SrHfBr<sub>2</sub> (space group P-3m1)
functional: PBEsol
ΔH<sub>f</sub>: -0.8 eV atom⁻¹

SnBiSbTe4, sheet
functional: PW91
IP: 5.1 eV

Sc<sub>5</sub>AlN<sub>6</sub> (space group C2/m)
functional: PBE
lattice parameter a: 9.924 Å
b-axis length: 4.469 Å
c lattice constant: 6.280 Å
volumetric mass density: 4.219 g/cc
mean nearest-neighbour distance: 2.187 Å
interaxial angle β in the conventional cell: 108.4 degrees

In<sub>6</sub>P<sub>5</sub>Sb (space group Cm), -1% uniaxial strain along [100]
functional: GFN1-xTB (tight binding)
cell volume per atom: 28 Å³/atom

CdPt7 (space group Fm-3m)
functional: r²SCAN
remark: doubtful
DOS near E<sub>F</sub> (about ±0.2 eV): 1.042 states/eV per atom

Y<sub>3</sub>GaO<sub>6</sub> (space group Cmc2<sub>1</sub>), +0.5% uniaxial strain along [001]
functional: PBEsol
remark: doubtful
orientationally averaged effective hole mass (harmonic average): 1.912 mₑ

SnSi<sub>6</sub>C<sub>7</sub> (space group R3m), +2% biaxial strain in the (0001) plane, other dimensions held
functional: r²SCAN
mean nearest-neighbour distance: 1.904 Å
min. C–1NN distance: 1.847 Å
maximum distance from C to its first-shell neighbors: 2.064 Å

Zr<sub>2</sub>TiSiO<sub>8</sub> (space group Cmmm), -1% uniaxial strain along [100]
functional: PBE
strain-induced change in total energy: 1.214 meV atom⁻¹
tension-positive uniaxial stress: -3.463 GPa

CsRbSiBrI<sub>5</sub> (space group Imm2), +0.8% biaxial strain in the (001) plane
functional: PBE
remark: doubtful
orientationally averaged effective hole mass (harmonic average): 0.976 mₑ

SrPt<sub>2</sub>As<sub>2</sub> (space group P4/nmm), +1.5% uniaxial strain along [100]
functional: PBE
strain-induced change in total energy: 0.847 meV atom⁻¹
tension-positive uniaxial stress: 1.010 GPa

ordered W<sub>0.5</sub>Mo<sub>0.5</sub>Se<sub>2</sub> (space group Pmma), +2% biaxial strain in the (100) plane
functional: r2SCAN+rVV10
calculated band-gap energy: 0.8 eV
experimental value: W0.5Mo0.5Se2 (monolayer, P63/mmc): optical gap = 1.57 eV (monolayer, 300 K, photoluminescence)

Al2NP (space group P3m1)
functional: PBE
polycrystalline shear modulus in the Voigt-Reuss-Hill approximation: 58.05 GPa
modulus of elasticity (Hill average): 148.3 GPa
elastic stiffness constant C<sub>11</sub>: 182.5 GPa
elastic stiffness constant C<sub>12</sub>: 72.89 GPa
elastic stiffness constant C<sub>13</sub>: 62.12 GPa
elastic stiffness constant C<sub>33</sub>: 245.9 GPa